First-principles data

DFT (PBE) predicts that Dy6Fe2Al (space group Immm) has a unit-cell edge length a of 9.400 angstrom, a lattice parameter b of 9.541 angstrom and a c of 9.955 angstrom. DFT (PBEsol) predicts that Cu3Co7 (space group Amm2) (under uniaxial strain of -2% in the [010] direction) has a density of states within about 0.2 eV of the Fermi energy of 0.799 states/eV per atom, a spin polarization P close to the Fermi level of -58.33 %, a max. atomic spin moment ms of 1.646 Bohr magnetons, an E_strain of 4.279 meV/atom and a uniaxial stress (+ tensile, − compressive) of -6.581 GPa. DFT (PBEsol) gives ordered In0.5Ga0.5S0.25Se0.75 (space group P3m1) (remark: doubtful: it includes the strain energy of another functional's geometry) a formation energy of -0.52 eV per atom. PET-OMAD-S+D3(BJ) (machine-learned potential) gives cuprite (cuprous oxide) a cell volume per atom of 12.2 A^3/atom. In the lab, Cu2O (Pn-3m) shows a volume of 12.97 Å³/atom (diffraction). DFT (PBE) predicts that α-silicon nitride (remark: doubtful: it includes the strain energy of another functional's geometry) has a formation energy of -1.17 eV per atom. In experiments on it, the formation enthalpy is -1.26 eV/atom (α). WC gives W3Mo2 (space group Fmmm) (-1% biaxial strain in the (001) plane) a density of states within about 0.2 eV of the Fermi energy of 0.541 states/eV per atom. DFT (PBE) predicts that Cd2BeS2Se (space group P3m1) has a calculated lowest direct bandgap of 0.890 eV. DFT-LDA gives ordered K0.5Na0.5H (space group P4/mmm) (remark: without LO-TO splitting) a highest-frequency Γ mode without LO–TO splitting of 856 cm^-1. PET-MAD-S 1.6 (machine-learned potential) gives ordered Sn0.25Si1.25Ge0.5C (space group P3m1) a cell volume per atom of 14.4 A^3/atom. DFT (PBEsol) predicts that RbCaBr3 (space group Pm-3m) has a calculated electronic band gap of 4.04 eV. DFT (PBE) gives ordered Hf0.5Ti0.5RuO4 (space group P2/m) (uniaxial ε_[100] = +2.4%, ε⊥ = 0) an E_strain of 5.225 meV/atom and a uniaxial stress (+ tensile, − compressive) of 6.064 GPa. DFT (PBEsol) gives TaK3O8 (space group I-42m) ((001) plane strained biaxially by -1.5%) a calculated lowest direct bandgap of 3.419 eV. BLYP gives In5AlP6 (space group Cm) a formation energy of -0.38 eV per atom. SevenNet-0 (machine-learned potential) gives cubic NbCaO3 (remark: without LO-TO splitting) a highest-frequency Γ mode without LO–TO splitting of 611 cm^-1. DFT-LDA gives MgSbF5 (space group P2_1/c) ((010) plane strained biaxially by -0.8%) a calculated lowest direct bandgap of 3.924 eV. r2SCAN meta-GGA predicts that Ta6CN2 (space group P312) ((10-10) plane strained biaxially by +0.8%) has a density of states within about 0.2 eV of the Fermi energy of 0.288 states/eV per atom, an E_strain of 2.970 meV/atom and an average in-plane normal stress (+ tensile, − compressive) of 4.424 GPa. DFT-LDA predicts that Ti2MoW3Al10 (space group P4mm) has a cell volume per atom of 14.8 A^3/atom. DFT (PBEsol) predicts that Nb2Hf3Ti2C7 (space group Imm2) (at 10 gigapascals) has a unit-cell edge length a of 3.131 angstrom, a lattice parameter b of 4.432 angstrom, a c of 21.87 angstrom, a D_calc of 9.862 g/cc, a mean distance to the closest neighbouring atom of 2.187 angstrom and a shortest Ti–neighbor distance in the first coordination shell of 2.137 angstrom. DFT (PBEsol) gives tantalum carbide (TaC) (space group P3m1) a D_calc of 11.61 g/cc, a mean distance to the closest neighbouring atom of 1.863 angstrom, a unit-cell edge length a of 3.246 angstrom, a c of 9.075 angstrom and a mean first-shell distance at the Ta site of 2.094 angstrom. As measured, TaC (cubic, Fm-3m) has a density of 14.5 g/cm³ (293 K). B3LYP gives ZnSnO2 (space group P4mm) (at 4 GPa) a calculated electronic band gap of 2.18 eV. WC predicts that NiCo2Ru (space group P-6m2) has a total magnetic moment per atom of 0.86 Bohr magnetons per atom. PET-OMAD-S (machine-learned potential) predicts that SnSi2Ge3 (space group P3m1) (under uniaxial strain of +0.8% in the [1-100] direction) has a cell volume per atom of 23.6 A^3/atom. DFT-LDA gives CrMoO6 (space group P4/mmm) (at 7.5 GPa) (remark: doubtful) a density of states within about 0.2 eV of the Fermi energy of 0.443 states/eV per atom. r2SCAN meta-GGA gives SnTiBa2O6 (space group Pmm2) (under uniaxial strain of +1.6% in the [001] direction) a longest Ti–X distance (X = first-shell neighbor) of 2.035 angstrom and an average transverse strain of -0.347 %.